According to r²SCAN, HfTi3Si2 [P-3m1] has a cell volume per atom of 15.8 Å³ per atom.

At the PET-MAD-S 1.6 (machine-learned potential) level, trigonal In2Ga2NSb3 [P3m1] (under +1.2% shear between [11-20] and [0001]) shows an elastic strain energy of 0.270 meV atom⁻¹ and a shear stress component of 0.268 GPa.

At the MACE-MPA-0 (machine-learned potential) level, monoclinic MgGeSbAsO8 [Cm] shows a cell volume per atom of 12.5 Å³ per atom.

According to LDA, rhombohedral Mg3AlGaO6 [R3m] has a cell volume per atom of 10.6 Å³ per atom.

At the PBEsol level, tetragonal ScAlGe [I4/mmm] (remark: without LO-TO splitting) shows a maximum zone-center phonon frequency (no LO-TO splitting) of 331 1/cm.

According to vdW-DF, monoclinic Cd2SbAsS4Br2 [Cm] has a cell volume per atom of 26.5 Å³ per atom.

According to r²SCAN, monoclinic Mg2HfO4 [C2/m] (under biaxial strain of -2.25% in the (100) plane, other dimensions fixed) (remark: without LO-TO splitting) has a maximum zone-center phonon frequency (no LO-TO splitting) of 776 1/cm.

According to r²SCAN, tetragonal ordered ZnSe0.25S0.5Te0.25 [I-4] has a formation enthalpy of -0.82 eV atom⁻¹.

According to EAM (force field), tetragonal AgTi4 [I4/mmm] has a wavenumber of the lowest-lying optical phonon at the Brillouin zone centre (negative if imaginary) of 82.58 1/cm.

According to GLLB-SC, tetragonal ordered Si0.5Ge0.5 [P4_322] (+2.4% uniaxial deformation along [001], cell otherwise fixed) has a theoretical Eg of 0.78 eV. Experiment gives Si0.5Ge0.5 (alloy, amorphous) an optical gap of 1.45 eV (film, hydrogenated a-Si,Ge:H, about 50 at.% Ge, glow discharge, Tauc plot).

At the r²SCAN level, Ta2NbV3AsP5 [Cm] shows a formation enthalpy of -0.89 eV atom⁻¹.

At the HISS level, gupeiite (triiron silicide) (uniaxially strained by -1.6% along [001]) shows an average DOS within approximately ±0.2 eV of the Fermi level of 0.235 states/eV per atom, a spin polarization P close to the Fermi level of -8.93 % and a maximum local spin moment of 2.988 Bohr magnetons. In experiments on unstrained Fe3Si (DO3 ordered, Fm-3m), the ordered moment is 1.35 μB (for Fe, polarized neutron diffraction).